Calculated properties

- ferroelectric LiTaO3: PBE average volume per atom 10.8 A^3/atom [experimental value: volume = 10.57 Å³/atom (293 K, diffraction)]
- NbZrAlN3 (I4mm, tetragonal): MACE-MPA-0 (machine-learned potential) average volume per atom 10.9 A^3/atom
- In3Ga2AlN6 (Cm, monoclinic): GFN1-xTB (tight binding) average volume per atom 14.9 A^3/atom
- TaNbN2 (P3m1, trigonal), at 20 GPa: r²SCAN average volume per atom 12.1 A^3/atom
- TaNb3As2Bi2 (Pmm2, orthorhombic): LDA average volume per atom 19.6 A^3/atom
- CO2 (P3221), at 5 GPa: PBE average volume per atom 7.2 A^3/atom [experimental value: CO2 (Pa-3) at ambient pressure: volume = 14.82 Å³/atom (150 K, diffraction)]
- Na2PtC2 (P-3m1, trigonal): PET-MAD-S 1.6 (machine-learned potential) average volume per atom 18.0 A^3/atom
- Cu2NCl (C2): PBEsol average volume per atom 16.0 A^3/atom
- ZrTi5 (P-6m2), at 10 GPa: PBEsol average volume per atom 16.3 A^3/atom
- zinc blende MgTe: PET-OMAD-S (machine-learned potential) average volume per atom 33.3 A^3/atom [experimental value: MgTe (P63mc): volume = 32.42 Å³/atom (diffraction)]
- Ag4CuInSn2 (Pm, monoclinic), (010) in-plane biaxial strain of -2%: PBE average volume per atom 19.8 A^3/atom
- Al2InGa3Sb6 (P31m, trigonal), (0001) in-plane biaxial strain of -2.4%: PBEsol average volume per atom 28.7 A^3/atom
- SnGeBi2Sb2S8 (P2): PBE average volume per atom 25.9 A^3/atom
- Co6TaGeSi (P-6), spins ferromagnetic: PBEsol average volume per atom 11.4 A^3/atom
- Mo2GaC MAX phase (P63/mmc, hexagonal), (0001) in-plane biaxial strain of -2.4%: PBEsol average volume per atom 12.7 A^3/atom
- MgAg6 (I4/mmm, tetragonal), uniaxially strained by +1% along [100]: PBEsol average volume per atom 16.9 A^3/atom
- W2MoSi6 (C222, orthorhombic), (001) in-plane biaxial strain of -1%: RPBE average volume per atom 13.5 A^3/atom
- TaW6 (Fmmm): SevenNet-l3i5 (machine-learned potential) average volume per atom 16.4 A^3/atom
- LiRuN (P63mc), +2.4% biaxial strain in the (0001) plane: SevenNet-0 (machine-learned potential) average volume per atom 12.7 A^3/atom
- MgZnF4 (Cmmm), -1.5% biaxial strain in the (001) plane: revPBE average volume per atom 12.0 A^3/atom
- ZrHfO4 (P-4m2, tetragonal), uniaxially strained by +1.2% along [110]: PET-OMat-S (machine-learned potential) average volume per atom 11.5 A^3/atom
- W4S3Se5 (Cm, monoclinic), uniaxially strained by -1.5% along [010]: PBE+D3(BJ) average volume per atom 18.7 A^3/atom
- cubic CsGeBr3: r²SCAN average volume per atom 33.8 A^3/atom
- LuI2 (Fm-3m, cubic): PET-OMAD-S (machine-learned potential) average volume per atom 33.4 A^3/atom